[r2SCAN] V5SiB2 (space group I4/mcm, no. 140), (102) facet: γ_surf = 3.26 J/m²
[r2SCAN] SrBiMn2O6 (space group I4mm, no. 107): mean atomic volume = 11.6 Å^3/atom
[r2SCAN, for the best-conducting or the mean polarisation] HgMn2Te4 (space group Fd-3m, no. 227) (remark: above a zero of ε1 at 1.42 eV that is too damped to count): lowest plasmon energy ħω_p (highest-conductivity or averaged polarization) = 15.14 eV
[r2SCAN] Mg2ZrIn3 (space group P4/mmm, no. 123), spin-orbit: if heavy: Allen–Dynes logarithmic average frequency = 10.0 meV, London magnetic penetration depth of the defect-free crystal (r2SCAN plus any SOC correction) = 48 nm, clean-limit coherence length (r2SCAN, with any SOC correction) = 254 nm, r2SCAN Fermi-surface spread of the superconducting gap Δ_k, including any spin-orbit correction = 42 %, electron–phonon coupling constant times mean square phonon energy (r2SCAN, including any spin–orbit correction) = 119 meV²
[r2SCAN] Sc2Ge3 (space group Immm, no. 71), (121) facet: γ_surf = 0.93 J/m²
[r2SCAN+rVV10] BaY2O2 (space group I4/mmm, no. 139): mean interband contribution to Im ε between 800 and 2500 nm = 16.8, volume-normalized absorption cross-section of a small spherical particle in water, averaged over λ = 700–1350 nm = 19.3 μm² per μm³, volume-normalized absorption cross-section of a small spherical particle in water, averaged over λ = 400–700 nm = 34.7 μm² per μm³
[r2SCAN] Gd2ZrO5 (space group Cmcm, no. 63): maximum local magnetic moment = 6.83 Bohr magnetons, volume magnetization μ_0M = 0.00 T, energy of the lowest non-ferromagnetic order relative to the ferromagnetic state = -4 meV per magnetic atom
[HSE06] Ag2CdSiSe3S (space group Cm, no. 8): computed minimum direct energy gap = 1.59 eV
[the bands' velocities (r2SCAN, with PBEsol's spin-orbit correction)] In3Te2Se2 (space group C2/m, no. 12): r²SCAN intraband plasma frequency with spin-orbit coupling correction, if any = 3.32 eV
[r2SCAN with independent particles and G0W0's gap, where absorption reaches 1 per μm] CdAlSbS (space group Pca21, no. 29), gap: G0W0, wavelength: 589, thickness: 30: photon energy at α = 1 × 10⁴ cm⁻¹ = 2.17 eV
[r2SCAN] K4Si23 (space group Pm-3n): mean atomic volume = 20.2 Å^3/atom; vs expt.: volume = 20.24 Å³/atom (diffraction)
[r2SCAN+rVV10] VSbO4 (space group Pbcn), (110) surface: ionisation energy = 6.88 eV
[Eliashberg theory (on r2SCAN's linear response, with PBEsol's spin-orbit correction)] A15 Zr3Au: Sommerfeld coefficient γ (r2SCAN, SOC-corrected where applicable) = 13.84 mJ/(mol K²), superconducting transition temperature from anisotropic Eliashberg theory in r2SCAN, including any correction for spin-orbit coupling = 2.8 K, λ = 0.62, isotropic Migdal–Eliashberg critical temperature = 2.7 K, r2SCAN Fermi-surface spread of the superconducting gap Δ_k, including any spin-orbit correction = 33 %, London magnetic penetration depth of the defect-free crystal (r2SCAN plus any SOC correction) = 71 nm; vs expt.: superconducting temperature = 0.92 K
[r2SCAN] Sr6ZrO8 (space group Fm-3m, no. 225): elastic shear modulus = 59 GPa, E-modulus = 145 GPa
[r2SCAN] ScNb2O6 (space group P42/mnm), (110) surface: E_vac − E_F = 4.45 eV
[Boltzmann equation in PBEsol] Bi2O2S (space group Pnnm), temperature: 300: mean κ_L at 300 K (BTE, PBEsol) = 2.26 W/m-K, lowest directional κ_L at 300 K from the PBEsol phonon Boltzmann transport equation = 1.52 W/m-K, max/min anisotropy ratio of κ_lat at 300 K from Boltzmann transport calculations using the PBEsol functional = 1.74, average phonon linewidth-to-frequency ratio at 300 K from the Boltzmann transport equation with PBEsol = 6.23 %, κ_C/(κ_P + κ_C) at T = 300 K (PBEsol phonon BTE) = 13.02 %
[r2SCAN+rVV10] Li3Bi5(PO4)6 (space group P1): net magnetic moment μ = 0.00 μ_B/atom
[HSE06 with independent particles, at long wavelengths] RbLiCrO4 (space group P31c, no. 159): Δn(ω→0) (IPA on HSE06 bands) = 0.001, n(0) (HSE06, IPA) = 1.80
[r2SCAN] Sr5ZnTl4 (space group P4/mmm, no. 123): B_0 = 30 GPa
[r2SCAN+U] Li4Mn3Ti2O10 (space group P-1, no. 2): elastic shear modulus = 62 GPa, E-modulus = 154 GPa
[HSE06] MgB7 (magnesium heptaboride) (space group Imma, no. 74): computed minimum direct energy gap = 2.48 eV
[r2SCAN] antiperovskite Ca3GeN: ρ_calc = 3.12 g/cm3
[r2SCAN] TaNiGe (space group Pnma, no. 62), (013) facet, no spin: E_vac − E_F = 4.46 eV
[r2SCAN] Zr3Si (space group P42/n, no. 86): ρ_calc = 6.06 g/cm3, energy above the lowest-energy combination of other phases = 24 meV atom⁻¹, atomization energy per atom = 6.03 eV atom⁻¹, density of states at the Fermi energy = 1.02 per eV per atom
[r2SCAN] Hf2Ge (space group I4/mcm, no. 140), (112) facet: γ_surf = 2.12 J/m²
[AMSET (on HSE06's bands)] Ag2BeSnTe4 (space group I-4, no. 82), wavelength: 850, thickness: 800, diameter: 10, bias: 2.8, gap: HSE06, bands: hse06, electron mobility: 1100 (remark: with an input set by hand): μ_p in the photodiode = 131.1 cm²/Vs
[DD-r2SCANH with spin-orbit coupling] BaWN3 (space group C2/m): computed energy gap = 2.13 eV
[r2SCAN] ZnNi2O3(O2) (space group C2/m) (remark: the magnetic order is undecided): maximum local magnetic moment = 1.18 Bohr magnetons, volume magnetization μ_0M = 0.27 T, magnitude of the spin polarization at the Fermi level = 100 %, energy of the lowest non-ferromagnetic order relative to the ferromagnetic state = 4 meV per magnetic atom
[HSE06] MgAl2O4 spinel (space group Fd-3m): computed energy gap = 7.23 eV
[r2SCAN] YTa2Ru3 (space group P4/mmm, no. 123): maximum local magnetic moment = 0.25 Bohr magnetons, volume magnetization μ_0M = 0.00 T, magnitude of the spin polarization at the Fermi level = 0.00 %, energy of the lowest non-ferromagnetic order relative to the ferromagnetic state = -9 meV per magnetic atom
[r2SCAN] Na2MgGeTe4 (space group I-42m, no. 121): ρ_calc = 4.50 g/cm3, energy above the lowest-energy combination of other phases = 34 meV atom⁻¹, atomization energy per atom = 2.83 eV atom⁻¹
[r2SCAN, from the optical spectrum] Sc6Ni2Cd (space group Immm, no. 71), wavelength: 267, thickness: 10: ω_p,intra = 1.50 eV